Compound; Space group; Functional; Result; experiment
skippenite (Bi2TeSe2); -; HSE06; calculated direct band gap 1.25 eV; Bi2TeSe2 (alloy, R-3m): band gap = 0.25 eV (ARPES at 10-80 K)
YCuS2 (yttrium copper sulfide); Pnma; HSE06; calculated direct band gap 2.73 eV; -
IrAsS; Pca2_1; HSE06; calculated direct band gap 3.07 eV; -
Cs2NiO3 (cesium nickel oxide); C2/c; r2SCAN+U; calculated direct band gap 0.85 eV; -
Hg3CrSe2F6; P-3m1; r2SCAN+U+rVV10; calculated direct band gap 1.05 eV; -
ScInF6 (scandium indium fluoride); I4/m; r2SCAN0; "calculated direct band gap 9.79 eV; density ρ 3.48 g/cm³; signed distance to the hull of all other phases (positive above) 2 meV per atom"; -
Mg3NiO4 (magnesium nickel oxide); P2/c; r2SCAN+U; calculated direct band gap 4.22 eV; -
BaLu2ZnO5 (barium lutetium zinc oxide); I4/mcm; HSE06; calculated direct band gap 5.09 eV; -
post-perovskite NaMgF3; -; HSE06; calculated direct band gap 9.25 eV; -
RbHgCl3; P4/mmm; r2SCAN+rVV10; calculated direct band gap 3.04 eV; -
inverse trirutile Cr2WO6; P42/mnm; HSE06; "calculated direct band gap 3.15 eV; density ρ 6.87 g/cm³"; density = 6680 kg/m³, or 6.68 g/cm³
RuZnGe (ruthenium zinc germanide); Fdd2; HSE06; calculated direct band gap 1.04 eV; -
YO(OH); Cmc2_1; r2SCAN+rVV10; calculated direct band gap 4.61 eV; -
LuCu2ScS4 (lutetium copper scandium sulfide); P3m1; HSEsol; "calculated direct band gap 2.63 eV; density ρ 5.34 g/cm³; signed distance to the hull of all other phases (positive above) 5 meV per atom"; -
Ra2AcNbO6 (radium actinium niobium oxide); R3; r2SCANh; "calculated direct band gap 4.81 eV; density ρ 8.06 g/cm³; signed distance to the hull of all other phases (positive above) 98 meV per atom"; -
TlYSe2 (thallium yttrium selenide); P6_3/mmc; r2SCAN+rVV10; calculated direct band gap 2.43 eV; -
CsFeSi2O6; Fdd2; PBE; calculated direct band gap 2.01 eV; -
β-KTe; -; HSE06; calculated direct band gap 1.45 eV; -
intermetallic LiSrBi; P4/nmm; HSE06; calculated direct band gap 1.19 eV; -
NaYSiS4; Ama2; HSEsol; "calculated direct band gap 3.59 eV; density ρ 3.04 g/cm³"; -
SrCaCdP2 (strontium calcium cadmium phosphide); Cmc2_1; HSEsol; "calculated direct band gap 1.84 eV; density ρ 4.13 g/cm³; signed distance to the hull of all other phases (positive above) -27 meV per atom"; -
CaO4H4(O2); C2/m; HSE06; calculated direct band gap 5.41 eV; -
Li3Ni2SbO6; C2/m; r2SCAN+U; calculated direct band gap 3.66 eV; -
LaMg3N3; P63/m; HSE06; calculated direct band gap 2.08 eV; -
Cs2BaCl4 (cesium barium chloride); I-42d; HSE06; calculated direct band gap 6.47 eV; -
K3Bi2Br9 (potassium bismuth bromide); P1; HSE06; calculated direct band gap 4.10 eV; -
Mn3Ga4Si3N10; P1; r²SCAN; calculated direct band gap 2.42 eV; -
Tl2PtCl6 (thallium platinum chloride); Fm-3m; HSE06; calculated direct band gap 2.76 eV; -
Hg2HfI5Cl; P1; vdW-DF3-opt2; calculated direct band gap 1.60 eV; -
KLiMn2P2 (potassium lithium manganese phosphide); P4/nmm; r²SCAN; calculated direct band gap 1.29 eV; -
LiCrSnO4 (lithium chromium tin oxide); Imma; HSE06; calculated direct band gap 4.34 eV; -
Y3ScO6; R-3; HSE06; calculated direct band gap 6.22 eV; -